First-principles data

Ni2GaSb (P-6m2), on the lattice of Ni2SnSb / TM / density of states within about 0.2 eV of the Fermi energy: 0.564 states/eV per atom / Fermi-surface average of vF: 6.183 10⁵ m/s
Nb6CN5 (P-6m2) / SOGGA / mean atomic volume: 10.7 Å3/atom
LaTi2SnC (P4/mmm) / PBEsol / transverse wave speed cT in a polycrystalline solid: 2.785 km/s / elastic Debye temperature θD: 345.9 K
HfAg5 (P4/mmm) / HSE06 / formation energy per atom: 0.07 eV per atom
In2AlGaS4 (P1) / PBEsol / transverse wave speed cT in a polycrystalline solid: 2.312 km/s / elastic Debye temperature θD: 268.2 K
Si (P21/m), at 8 GPa / rVV10 / mean atomic volume: 19.5 Å3/atom; vs measured: Si (Fd-3m) at ambient pressure: volume 20.02 Å³/atom (diffraction)
In2BP3 (I-4m2), -1.5% biaxial strain in the (001) plane / r2SCAN / ΔE vs. the undeformed cell: 3.998 meV per atom / mean in-plane stress (negative in compression): -2.089 GPa
TiMnRhSi (F-43m) / HISS / minimum optical phonon frequency ω_min at the Γ point (imaginary modes negative): 285.1 cm-1
VPd5 (Cmmm) / LAK (remark: doubtful: it includes the strain energy of another functional's geometry) / formation energy per atom: -0.13 eV per atom
CdAt2 (R-3m), at 1.5 GPa / optB88-vdW / theoretical Eg (direct): 1.449 eV
CdHg4Se5 (Imm2) / LDA (remark: doubtful: it includes the strain energy of another functional's geometry) / formation energy per atom: -0.23 eV per atom
CdAgCl3 (P-31m) / PBEsol / single-crystal elastic constant C33: 22.07 GPa / single-crystal elastic constant C44: 1.80 GPa / polycrystalline Poisson's ratio ν (Hill average): 0.387
Sn2C (Fm-3m) / LDA / mean atomic volume: 19.9 Å3/atom
PtGe2 (Pnnm) / PET-OMat-S (machine-learned potential) / formation energy per atom: -0.35 eV per atom
LiTaRuGe (F-43m) / PET-MAD-S 1.6+D3(BJ) (machine-learned potential) (remark: without LO-TO splitting) / top zone-centre optical mode: 430 cm-1
Ti4TaAg3 (P4/mmm) / EAM (force field) / single-crystal elastic constant C11: 180.8 GPa / single-crystal elastic constant C12: 44.90 GPa / single-crystal elastic constant C13: 90.58 GPa / single-crystal elastic constant C33: 128.6 GPa / single-crystal elastic constant C44: 45.89 GPa
V4WRu (Cmmm) / PET-MAD-S 1.6 (machine-learned potential) / compression modulus: 180 GPa
SrH2 (Fm-3m) / PET-OMAD-S (machine-learned potential) / mean atomic volume: 16.1 Å3/atom; vs measured: SrH2 (Pnma): volume 14.93 Å³/atom (293 K, diffraction)
LaHfAs (P4/nmm) / PET-MAD-S 1.6 (machine-learned potential) / minimum optical phonon frequency ω_min at the Γ point (imaginary modes negative): 80.70 cm-1
Ba2ScSnO6 (Fm-3m) / SevenNet-l3i5 (machine-learned potential) / formation energy per atom: -2.54 eV per atom
BaSrPt2O6 (Amm2), on the lattice of BaCaPt2O6 / DD-r²SCANH / theoretical bandgap energy: 2.51 eV
AlPGeS (P3m1) / DD-RSH-CAM / theoretical bandgap energy: 1.93 eV
ScRhZn2 (I4/mmm) / LDA / formation energy per atom: -0.63 eV per atom
ZrRuC (P-62m) / LAK (remark: doubtful: it includes the strain energy of another functional's geometry) / formation energy per atom: -0.31 eV per atom